Within r²SCAN, AuIn2 [Fm-3m] (+0.5% biaxial strain in the (110) plane) is found to have a volume of 24 Å³/atom. As measured, unstrained AuIn2 (Fm-3m) has a volume of 22.91 Å³/atom (diffraction). Within r2SCAN+SOC, ordered Ge0.5SiSn0.5C [P3m1, No. 156] is found to have a density of states within about 0.2 eV of the Fermi level of 0.121 states/eV per atom. Tl4PI [R-3m, No. 166] (lattice parameters set to Cs4PI values) was studied in r²SCAN, where its mean distance to the nearest neighbour equals 3.384 Å and its mean distance from the Tl site to its first shell of neighbours equals 3.884 Å. CaCo2Ge2 [I4/mmm] was studied in GGA-PBEsol (remark: without LO-TO splitting), where its highest zone-center phonon frequency equals 308 cm-1. Within MACE-MPA-0 (machine-learned potential), CuSc3N2S2 [P-4m2, No. 115] is found to have a formation energy of -1.3 eV/atom. CsHgInF6 [P312, No. 149] was studied in MS-B86bl, where its formation energy equals -2.1 eV/atom. ordered Ge0.1Si0.9 [I-4, No. 82] was studied in MS1, where its hole mass (harmonic mean over directions) equals 0.251 m_e. Pt3Cu2 [R-3m, No. 166] (pressure: 16 GPa) was studied in MEAM (force field), where its volume equals 13 Å³/atom. Pb3Ge2S3Se2 [R3m] (on the lattice of Pb3Sn2S3Se2) was studied in HSE (remark: doubtful: the cells may differ in a second way, such as a distortion that only some of them made, so their differences needn't come from the stated change), where its calculated band gap equals 1.1 eV. InGa6P4Sb3 [Cm, No. 8] was studied in DD-r2SCANH, where its calculated band gap equals 0.7 eV. Within r²SCAN, Ba2AuCuAl6 [R-3m, No. 166] is found to have a formation energy of -0.3 eV/atom. KNa3SiCN4 [Cm] was studied in r²SCAN, where its formation energy equals -0.4 eV/atom. CsAuBr6 [R-3, No. 148] was studied in DD-PBE0, where its calculated band gap equals 1.6 eV. Within r²SCAN, TiNi2Si2 [P4/mbm] (on the lattice of MoNi2Si2) is found to have a mean distance to the nearest neighbour of 2.403 Å and a mean distance from the Ti site to its 14 nearest neighbours of 2.759 Å. Within GGA-PBEsol, Sc2N [P-3m1] is found to have a formation energy of -1.4 eV/atom. MgZr3N [Pm-3m, No. 221] was studied in MS2 (remark: doubtful: it includes the strain energy of another functional's geometry), where its formation energy equals -0.8 eV/atom. ordered Ga0.5In0.5As0.5Sb0.5 [P3m1, No. 156] (biaxially strained by -0.75% in the (11-20) plane) was studied in PET-MAD-S 1.6 (machine-learned potential), where its energy relative to the unstrained cell equals 1.111 meV/atom and its mean in-plane stress, positive in tension equals -0.816 GPa. Within PET-MAD-S 1.6 (machine-learned potential), TiPtAuLi [I-4m2, No. 119] is found to have a lowest optical phonon at the zone centre (negative if imaginary) of 74.88 cm⁻¹. AuMg2GaO4 [I-42m, No. 121] was studied in optPBE-vdW, where its density of states within about 0.2 eV of the Fermi level equals 0.144 states/eV per atom. ordered Cd0.5Hg0.25Zn0.25S [Cm, No. 8] was studied in Stillinger-Weber (force field), where its lowest optical phonon at the zone centre (negative if imaginary) equals 69.62 cm⁻¹. Within LDA, Ge2Bi2O5 [P-3m1, No. 164] is found to have a lowest optical phonon at the zone centre (negative if imaginary) of -240.2 cm⁻¹. BAl3N2P2 [P3m1, No. 156] was studied in MS0, where its density of states within about 0.2 eV of the Fermi level equals 0.077 states/eV per atom. Within r²SCAN, In4LaY [F-43m, No. 216] is found to have a density of states within about 0.2 eV of the Fermi level of 0.495 states/eV per atom, a Drude plasma energy (mean over directions) of 3.347 eV and a resistivity times mean free path, ρλ (mean over directions) of 24.16 10⁻¹⁶ Ω m². Mn2RuC6As6 [P-31m, No. 162] was studied in WC, where its net magnetic moment equals 0.7 μB/atom. Within PET-OMAD-S (machine-learned potential), ScZrZn2 [Amm2, No. 38] is found to have a lowest optical phonon at the zone centre (negative if imaginary) of 106.3 cm⁻¹. GaB4As5 [Cm, No. 8] was studied in rev-vdW-DF2, where its calculated band gap equals 0.6 eV. Within SevenNet-0 (machine-learned potential), GaSnO2 [R-3m, No. 166] is found to have a bulk modulus of 110 GPa. Within HSE, ordered YScSe1.5S0.5 [Pm, No. 6] is found to have a calculated band gap of 0.0 eV. ordered TiSnTe0.5S1.5Se2 [P1, No. 1] was studied in MACE-MPA-0 (machine-learned potential), where its transverse speed of sound in a polycrystal equals 1.371 km/s and its elastic Debye temperature equals 142.5 K. CaLaCd2Si2 [Imm2, No. 44] was studied in r²SCAN, where its volume equals 24 Å³/atom. Within r²SCAN, ordered Mg0.5Zn0.5O [Pmc2_1, No. 26] is found to have a lowest optical phonon at the zone centre (negative if imaginary) of 99.43 cm⁻¹, a mean lattice thermal conductivity at 300 K of 33.09 W/(m K) and a mean lattice thermal conductivity at 300 K with a single isotope of each element of 35.51 W/(m K). CaYSi2 [Amm2, No. 38] was studied in BEEF-vdW, where its calculated band gap equals 0.0 eV.